Li2Pt2Ga [Immm] | mBEEF | DOS near E_F (about ±0.2 eV) 0.224 states/eV per atom
Cr1 Rb1 Se2 [No. 166] | WC | Voigt-Reuss-Hill Poisson ratio ν_VRH 0.254 | longitudinal sound velocity v_l (polycrystalline) 4.141 km s⁻¹ | v_t (polycrystal) 2.377 km s⁻¹ | Debye temperature from elastic constants 272.8 K
Mo1 Re1 S6 Ti1 [No. 8] | rev-vdW-DF2 | V/N 17.8 Å³/atom
Cr2B [I4/mcm], -1% biaxial strain in the (001) plane | DFT (PBEsol) | V/N 9.0 Å³/atom; vs experimental value: unstrained Cr2B (I4/mcm): volume 9.67 Å³/atom (diffraction)
Hf1 La2 Mg1 O6 [No. 148] | DFT (PBEsol) | V/N 12.8 Å³/atom
Hg1 P2 [No. 160] | DFT (LDA) | enthalpy of formation 0.06 eV per atom
Cr1 Nb2 Ru1 [No. 225] | DFT (LDA) | enthalpy of formation -0.14 eV per atom
anatase TiO2 | GFN1-xTB (tight binding) (remark: doubtful) | electron effective mass 1.04 mₑ; vs experimental value: electron mass 1 m_e (anatase, smallest effective mass, slightly oxygen-deficient)